DFT results

D022 niobium trialuminide (I4/mmm) by GGA-PBE -> N(E) within ~0.4 eV of EF 0.161 states/eV per atom
Y2C (diyttrium carbide) (R-3m), (0001) in-plane biaxial strain of +3% by GGA-PBEsol -> phonon-limited basal-plane resistivity at 300 K 54.53 μΩ·cm, ρc (phonon-limited, 300 K) 164.5 μΩ·cm, electron-phonon coupling parameter 0.297, electron mean free path λ (300 K) 3.089 nm [expt.: unstrained Y2C (R-3m): resistivity 217 μΩ cm (polycrystal, 300 K)]
stishovite (silicon dioxide), at 4 GPa by GGA-PBE -> mh* (harmonic average over directions) 1.265 m0
LiCu2Si (Fm-3m) by GGA-PBEsol -> N(E) within ~0.2 eV of EF 0.222 states/eV per atom, Fermi velocity averaged over the Fermi surface 10.70 10⁵ m/s, Hill shear modulus 61.81 GPa, VRH Young's modulus 157.9 GPa, elastic modulus C11 154.2 GPa, elastic modulus C12 99.93 GPa
TaSiC2 (P3m1) by LDA -> E_form 0.12 eV atom⁻¹
galena (lead(II) sulfide), (001) in-plane biaxial strain of +3% by PET-OMAD-S (machine-learned potential) -> strain energy 18.92 meV atom⁻¹, mean in-plane stress σ∥ (positive = tensile) 3.620 GPa
Ba3SrN2Br2 (Pm) by LDA -> calculated band gap 1.02 eV
alpha-zirconium, (0001) in-plane biaxial strain of +2%, no out-of-plane cell relaxation by GGA-PBEsol -> phonon-limited basal-plane resistivity at 300 K 54.05 μΩ·cm, ρc (phonon-limited, 300 K) 46.84 μΩ·cm, electron-phonon coupling parameter 0.659, electron mean free path λ (300 K) 3.119 nm [expt.: Zr (hcp, P63/mmc): electron–phonon coupling constant 0.41 (by McMillan's formula, Coulomb pseudopotential taken as 0.13); unstrained Zr (hcp, P63/mmc): resistivity 40 μΩ cm (293 K); unstrained Zr (α hcp, P63/mmc): resistivity 40 μΩ cm]
sphalerite zinc(II) selenide, (001) in-plane biaxial strain of -2.4% by Stillinger-Weber (force field) -> strain energy 7.649 meV atom⁻¹, mean in-plane stress σ∥ (positive = tensile) -2.336 GPa
LiBaAs (P-6m2), at 1.5 GPa by r²SCAN -> mh* (harmonic average over directions) 0.230 m0
Sc2AlC2 (I4/mmm) by PET-OMAD-S (machine-learned potential) -> minimum optical phonon frequency ω_min at the Γ point (imaginary modes negative) 186.5 cm^-1
alpha-tin (Fd-3m), (001) in-plane biaxial strain of +3%, no out-of-plane cell relaxation by GGA-PBEsol (remark: without LO-TO splitting) -> maximum zone-center phonon frequency (no LO-TO splitting) 169 cm^-1 [expt.: Sn (diamond cubic (alpha-Sn), Fd-3m): highest zone-centre phonon 198 cm⁻¹ (film, 300 K, Raman spectroscopy)]
ordered Sc0.5Al0.5N (P-4m2), (001) in-plane biaxial strain of -0.8% by GGA-PBEsol -> Hill shear modulus 56.52 GPa, VRH Young's modulus 152.9 GPa, elastic modulus C11 305.8 GPa, elastic modulus C12 62.74 GPa, elastic modulus C13 144.8 GPa
LiCu2Ge (Fm-3m) by PET-OMAD-S (machine-learned potential) -> Hill shear modulus 37.24 GPa, VRH Young's modulus 99.20 GPa, elastic modulus C11 111.4 GPa, elastic modulus C12 91.84 GPa, elastic modulus C44 82.95 GPa, polycrystalline Poisson's ratio ν (Hill average) 0.332
W7Ta (Pm-3) by r²SCAN -> minimum optical phonon frequency ω_min at the Γ point (imaginary modes negative) 99.06 cm^-1, electron-phonon coupling parameter 0.325, electron mean free path λ (300 K) 7.925 nm
L12 trinickel silicide by GGA-PBEsol -> Hill shear modulus 117.9 GPa, VRH Young's modulus 303.8 GPa, elastic modulus C11 351.7 GPa, elastic modulus C12 182.3 GPa, elastic modulus C44 147.2 GPa, polycrystalline Poisson's ratio ν (Hill average) 0.288 [expt.: Young's modulus 139.3 GPa]
TiCuAl2 (P4/mmm) by r²SCAN (remark: without LO-TO splitting) -> maximum zone-center phonon frequency (no LO-TO splitting) 301 cm^-1
ordered Ge0.25Si0.75 (P-4m2), (110) in-plane biaxial strain of +1.2% by GW (G0W0 from LDA) -> calculated band gap 0.68 eV
marcasite-type ruthenium diarsenide (Pnnm), (100) in-plane biaxial strain of -0.75% by PET-OMat-S (machine-learned potential) -> strain energy 1.353 meV atom⁻¹, mean in-plane stress σ∥ (positive = tensile) -1.619 GPa
ScInGaN3 (P3m1) by GGA-PBEsol -> Debye temperature ΘD from the average sound velocity 588.4 K
ordered Mg0.5Cd0.5Se (P3m1), in the unit cell of MgZnSe2 by MS2 -> CBM effective mass 0.17 m0
LiSbTe2 (R-3m) by LDA -> calculated band gap 0.65 eV
PbNb2O6 (lead metaniobate) (P-31m) by HSE06@PBE -> calculated minimum direct energy gap 3.938 eV
YGa2 (P6/mmm), at 1 GPa by r²SCAN -> average volume per atom 20.6 A^3/atom [expt.: YGa2 (P6/mmm) at ambient pressure: volume 21.05 Å³/atom (diffraction)]
rock-salt TiC (Fm-3m) by GGA-PBEsol -> N(E) within ~0.4 eV of EF 0.160 states/eV per atom, Hill shear modulus 190.3 GPa, VRH Young's modulus 461.3 GPa, elastic modulus C11 551.9 GPa, elastic modulus C12 124.0 GPa, elastic modulus C44 176.1 GPa [expt.: shear modulus 187 GPa (single-crystal shear modulus on the glide plane), Young's modulus 450 GPa, C11 500 GPa, C12 113 GPa (cubic, single crystal, 298 K), C44 175 GPa]
Al (aluminum) (Fm-3m), (111) in-plane biaxial strain of -0.8% by AM05 -> product of resistivity and electron mean free path in the ab plane 5.159 10⁻¹⁶ Ω m², ρ0λ along c 4.921 10⁻¹⁶ Ω m², strain energy 0.614 meV atom⁻¹, mean in-plane stress σ∥ (positive = tensile) -1.217 GPa
Sc3PbS4 (Pm-3m) by PET-OMAD-S (machine-learned potential) -> bulk modulus B0 89 GPa
CdIrSi3 (I4mm) by GGA-PBEsol -> minimum optical phonon frequency ω_min at the Γ point (imaginary modes negative) 100.1 cm^-1
HfCo2Si2 (I4/mmm) by WC -> N(E) within ~0.2 eV of EF 0.497 states/eV per atom
ordered AlP0.5Sb0.5 (R3m) by GGA-PBEsol -> average volume per atom 24.6 A^3/atom
Ir3Sn2S2 (R-3m) by GGA-PBEsol -> E_form -0.31 eV atom⁻¹
ZrTaC2 (P4/mmm) by LDA -> E_form -0.82 eV atom⁻¹